Calculated properties

* indium germanate (In2Ge2O7) in Fd-3m, +2.4% [111] uniaxial strain, lateral dimensions fixed: PBE calculated energy gap 0.9 eV; vs experiment: unstrained In2Ge2O7 (C2/m): band gap 4.43 eV
* Li2MgZrO4 in I-4m2, +1.6% uniaxial strain along [001]: optB86b-vdW calculated energy gap 3.1 eV
* In3BP2As2 in Pmm2: LAK calculated energy gap 0.5 eV
* calcium manganite (CaMnO3) in Pnma, without spin polarization: LDA calculated energy gap 0.0 eV; vs experiment: CaMnO3 (Pnma): optical gap 1.55 eV (at room temperature, from the onset of optical conductivity)
* ordered Sn0.5Si0.5O2 in Cmmm, under biaxial strain of +0.5% in the (001) plane: LDA calculated energy gap 2.3 eV
* ordered CdS0.875Se0.125 in P3m1: HSE06@PBE calculated energy gap 1.6 eV
* lithium niobate (LiNbO3) in C2/m, pressure: 12 GPa: PBEsol calculated energy gap 3.0 eV; vs experiment: LiNbO3 (R3c) at ambient pressure: band gap 4.0 eV (approximate)
* high quartz (silica), under biaxial strain of +1.2% in the (0001) plane: PBEsol calculated energy gap 5.7 eV; vs experiment: unstrained SiO2 (phase not stated): band gap 8.8 eV (approximate value)
* Pt3GeSi in Cmcm, under biaxial strain of -3% in the (001) plane: PBE calculated energy gap 0.0 eV
* dimagnesium carbide (Mg2C) in Fm-3m, under uniaxial strain of -1.2% in the [001] direction: LDA calculated energy gap 0.7 eV
* HScO2 in Pa-3: HSE06 calculated energy gap 6.0 eV
* Ba2H3NO6 in P-62m, under biaxial strain of +2.4% in the (0001) plane: WC calculated energy gap 2.7 eV
* ordered In0.5Al0.5N in P3m1: HSE06@PBE calculated energy gap 1.2 eV; vs experiment: In0.5Al0.5N (alloy, wurtzite, P63mc): optical gap 2.56 eV (film, sputtered on sapphire, degenerate n-type 10^20-10^21 cm-3, Burstein-Moss shifted)
* Ni3CoB4 in Pm: PBEsol calculated energy gap 0.0 eV
* SrAl2ZrO6 in R32: HSE06@PBE calculated energy gap 5.4 eV
* Ag3In in P-3m1, -1.2% biaxial strain in the (0001) plane: r2SCAN calculated energy gap 0.0 eV
* InGa2Al3N6 in P3m1, under biaxial strain of -2.4% in the (11-20) plane: HSE06@PBE calculated energy gap 2.3 eV
* rock salt lanthanum monosulfide, pressure: 3 GPa: PBEsol+SOC calculated energy gap 0.0 eV; vs experiment: LaS (Fm-3m) at ambient pressure: band gap 0 eV (a metal, no gap)
* CrFe3O6 in R3, +2% biaxial strain in the (0001) plane, other dimensions held: PBE calculated energy gap 0.4 eV
* CsRbFCl in P4mm, under uniaxial strain of +1.5% in the [110] direction: PBE calculated energy gap 4.7 eV
* Zn2SSe in P3m1, P3m1 order with 38% unlike pairs: PBEsol calculated energy gap 1.4 eV
* Al3PAsSb in P3m1, pressure: 2 GPa: GW (G0W0 from PBE) calculated energy gap 1.0 eV
* Y2Ge2Te5 in P-3m1: rVV10 calculated energy gap 0.9 eV
* ferrous chloride (FeCl2), freestanding sheet: AM05 calculated energy gap 0.0 eV